First-principles data

- ZnPdRa (No. 187), (11-20) facet: r2SCAN surface energy 0.63 J/m²
- Al3Be2As3I4 (No. 20): r²SCAN+rVV10 net magnetic moment 0.00 μB per atom
- α-PbO2 (Pbcn): optB86b-vdW volume 14.0 Å³ per atom [lab value: volume = 13.49 Å³/atom (diffraction)]
- CuYAs2 (No. 129): r2SCAN net magnetic moment 0.00 μB per atom